DFT results

According to HSE06+SOC, rhombohedral GaGeS (R-3m) has a undoped Seebeck coefficient with scattering by density of states (600 K) of -479 μV/K and a undoped Seebeck coefficient with scattering by density of states (900 K) of -328 μV/K. At the DFT (r2SCAN) level, Ba7Ti(BO3)6 (R-3) shows a strongest infrared line of 1119 cm-1, a strongest infrared line's intensity of 6755 km/mol, a total infrared intensity of 29167 km/mol and a highest polar longitudinal frequency of 1348 cm-1. At the r2SCAN+U level, CoTeO4 (P21/c) (at 600 K) shows a median free path (heat carriers) of 20 nm, a median speed (heat carriers) of 3.6 km/s and a median lifetime (heat carriers) of 5.4 ps. According to r2SCAN+U, monoclinic Ni2O5S (C2/m) has an isochoric specific heat at 298 K of 0.591 J/(g K). According to DFT (r2SCAN), monoclinic ReBa2LiN4 (P21/m) (at 600 kelvin) has a median free path (heat carriers) of 11 nm, a median speed (heat carriers) of 2.1 km/s and a median lifetime (heat carriers) of 4.5 ps. According to DFT (r2SCAN), tetragonal RuSrO4 (I41/amd) (at 300 kelvin) has a lattice thermal conductivity within one 100 nm grain (a) of 2.0 W/(m K), a lattice thermal conductivity within one 100 nm grain (b) of 2.0 W/(m K) and a lattice thermal conductivity within one 100 nm grain (c) of 3.1 W/(m K). At the r2SCAN+rVV10 level, triclinic In2NiSe4 (P1) (at 300 kelvin) shows a frequency below which heat is carried (50%) of 35 cm-1 and a frequency below which heat is carried (90%) of 67 cm-1. According to r2SCAN+rVV10, Sr5TeSe4 (I4/m) (at 300 K) has a lattice thermal conductivity of 7.6 W/(m K), an isotopically pure lattice thermal conductivity of 7.8 W/(m K), a lattice thermal conductivity in 100 nm grains of 5.0 W/(m K), a lattice thermal diffusivity of 6.0 mm²/s, an isochoric heat capacity of 1.27 MJ/(m³ K) and a heat capacity weighted anharmonic linewidth percent of frequency of 0.88. At the r2SCAN+U and HSE06 level, SrCa3Mn2O8 (P4mm) shows a highest polar longitudinal frequency of 836 cm-1. At the r2SCAN+SOC level, orthorhombic CuYCaSe2S (Cmcm) shows a undoped Seebeck coefficient (600 K) of -342 μV/K and a undoped Seebeck coefficient (900 K) of -280 μV/K. According to DFT (r2SCAN), monoclinic BaBr2O6 (C2/c) has a rms displacement at 298 K (O, a) of 0.138 Å, a rms displacement at 298 K (O, b) of 0.159 Å and a rms displacement at 298 K (O, c) of 0.144 Å. At the r2SCAN+U level, SrFe3O(PO4)3 (P21/m) (at 600 K) shows a cubic forces at classical thermal displacements percent of harmonic of 19, a four phonon percent of heat carrying phonons scattering of 27 and a tunnelling percent of conductivity of 48. According to r2SCAN and r2SCAN+rVV10, rhombohedral COS (R3m) has a refractive indices for light polarised (across c) of 1.459 and a refractive indices for light polarised (along c) of 1.825. Measurements on COS (R3m) find a refractive index of 1.574 (film, at 670 nm, 50 K, two-angle laser interferometry). According to hybrid DFT (HSE06), n-type conduction in tetragonal SmSF (P4/nmm) has a Seebeck coefficient at 300 K (doping 1e+18 per cm³) of -381 μV/K, a Seebeck coefficient at 300 K (doping 1e+19 per cm³) of -192 μV/K and a Seebeck coefficient at 300 K (doping 1e+20 per cm³) of -58 μV/K. According to r2SCAN+rVV10 and r2SCAN, orthorhombic InBi3Se6 (Cmc21) has a largest longitudinal e of 1.92 C/m², a largest longitudinal d of 61.9 pC/N, a largest shear d of 149 pC/N, a largest longitudinal g of 74.8 mV m/N, a largest thickness coupling k2 of 6.9 % and a largest shear thickness coupling k2 of 17.1 %. According to DFT (r2SCAN), Sr6SnO8 (Fm-3m) (at 300 K) has a frequency below which heat is carried (50%) of 52 cm-1 and a frequency below which heat is carried (90%) of 141 cm-1. According to DFT (r2SCAN), orthorhombic PdNa2S2 (Cmc21) (at 300 kelvin) has a lattice thermal conductivity (a) of 5.4 W/(m K), a lattice thermal conductivity (b) of 1.2 W/(m K) and a lattice thermal conductivity (c) of 1.1 W/(m K). At the r2SCAN+rVV10 level, ThTe3 (P21/m) (at 300 K) shows a median free path (heat carriers) of 29 nm, a median speed (heat carriers) of 1.3 km/s and a median lifetime (heat carriers) of 20 ps. At the r2SCAN+rVV10 level, monoclinic Sn2Cd2SbAs3 (C2) shows a states at Fermi level with spin-orbit coupling of 0.002 per eV per atom. At the DFT (r2SCAN) level, CaAsP2 (P-1) (at 300 K) shows a lattice thermal conductivity (a) of 5.0 W/(m K), a lattice thermal conductivity (b) of 3.1 W/(m K) and a lattice thermal conductivity (c) of 4.6 W/(m K). At the DFT (r2SCAN) level, cubic Ag3SO4F (P-43m) shows a nearest neighbours (S–O) of 1.49 Å, a nearest neighbours (Ag–O) of 2.47 Å and a nearest neighbours (Ag–F) of 2.50 Å. At the HSE06+SOC level, electrons in Mg3(BO3)2 (Pnnm) shows a Seebeck coefficient at 300 K (doping 1e+18 per cm³) of -392 μV/K, a Seebeck coefficient at 300 K (doping 1e+19 per cm³) of -203 μV/K and a Seebeck coefficient at 300 K (doping 1e+20 per cm³) of -62 μV/K. At the DFT (r2SCAN) level, monoclinic ZrYO3 (C2) shows a largest shear thickness coupling k2 of 2.4 %, a largest clamped film e31f of 0.67 C/m² and a largest harvesting figure of 1.9 GPa. According to DFT (r2SCAN), pyrochlore Sn2Lu2O7 (remark: without LO-TO splitting) has a highest zone-center phonon frequency of 764 cm-1.